- Mg4PdPtCu6 (space group R-3m): DFT-PBEsol enthalpy of formation -0.32 eV atom⁻¹
- monoclinic Ca2Bi3 (space group #12), (110) facet, 12.0 Å film: DFT (LDA) vacuum work function 4.15 eV
- monoclinic ZrTi5N (space group #8): DFT-r2SCAN ⟨dNN⟩ for Zr 2.226 angstrom, ⟨dNN⟩ for Ti 2.084 angstrom
- tetragonal LaFeCN (space group #129), (100) facet, 9.0 Å film: DFT-HSE06 density of states N(E) averaged over approximately EF ± 0.2 eV 0.245 states/eV per atom
- rhombohedral Zr3N2 (space group #167): WC density of states N(E) averaged over approximately EF ± 0.4 eV 0.499 states/eV per atom
- monoclinic La4As2SbBi (space group #10), point defect Sr_{La} (next to 3 As, 2 Bi and 1 Sb), 1 in 16: r²SCAN+D3(BJ) substitution energy 1.12 eV
- rhombohedral Os7Ru2As6 (space group #146): SevenNet-0 (machine-learned potential) volume 16.2 A^3/atom
- triclinic TaNbAs4 (space group #1): PET-OMat-S (machine-learned potential) bulk elastic modulus 115 GPa
- Heusler MgNi2Sb: r²SCAN+rVV10 enthalpy of formation -0.21 eV atom⁻¹
- HfTaN (space group P4/nmm): DFT-PBEsol density of states N(E) averaged over approximately EF ± 0.4 eV 0.441 states/eV per atom
- CdSnTe2 (space group P4/mmm): DFT (LDA) (remark: doubtful) SnTe–CdTe mixing energy (Fm-3m endmembers as reference) -3.036 meV atom⁻¹
- triclinic Mg2Pb2Se3Te (space group #1), (010) facet, 4.2 Å film: DFT-HSE06 theoretical band gap 2.77 eV
- Mo2CoB2, (100)-oriented film, about 11 Å thick, with Ni for the outermost Co: DFT-HSE06 theoretical band gap 0.00 eV
- monoclinic Ge3SSeTe (space group #8), (010) facet, 5.9 Å film: DFT-HSE06 theoretical band gap 0.86 eV
- InNiO3 (space group Pnma): DFT-PBEsol magnetic moment 0.14 μ_B/atom
- monoclinic YZr2Zn9 (space group #12), point defect Sc_{Zr}, 1 in 6: r²SCAN+SOC (remark: doubtful: it includes the strain energy of another functional's geometry) substitution energy -0.08 eV
- cubic Ba2YHfO6 (space group #225), point defect Mo_{Hf}, 1 in 4: DFT-PBEsol density of states N(E) averaged over approximately EF ± 0.4 eV 0.605 states/eV per atom, spin polarization near the Fermi level -12.82 %, net magnetic moment of the simulation cell (spin only) 1.307 μB, maximum site-projected spin moment 0.090 μB
- monoclinic Cs2PdTe2 (space group #12): DFT-r2SCAN unit cell dimension a 12.03 angstrom, cell parameter along the b axis 8.437 angstrom, lattice parameter c 4.095 angstrom, density 5.327 g/cm^3, average nearest-neighbor distance ⟨dNN⟩ 3.147 angstrom, mean separation ⟨d⟩ between palladium and its 4 closest neighbors 2.677 angstrom
- tetragonal TiRh4Al3 (space group #123), neutral point defect Ti_{Al} (site 2 of 3), 32-atom cell: DFT-r2SCAN average nearest-neighbor outward relaxation at the defect site -0.012 angstrom, maximum host-atom displacement 0.045 angstrom
- orthorhombic Mg5In6Ga (space group #71): MACE-MPA-0 (machine-learned potential) lowest Γ-point phonon frequency excluding acoustic modes (imaginary reported as negative) 45.40 cm⁻¹
- layered perovskite Sr2Nb2O7 (space group #36): DFT-r2SCAN volume 13.9 A^3/atom [experimental value: volume 13.58 Å³/atom (diffraction)]
- tetragonal Nb2RhCo2 (space group #127), (100) facet, 6.7 Å film: DFT-PBEsol surface formation energy 2.96 J/m²
- 1T-VSe2: rVV10 unit cell dimension a 3.416 angstrom, lattice parameter c 6.178 angstrom [experimental value: a = 3.361, c = 6.101 Å (X-ray diffraction)]
- trigonal GaAlPAs (space group #156), (11-20) facet, 3.9 Å film: DFT-r2SCAN E_vac − E_CBM 3.66 eV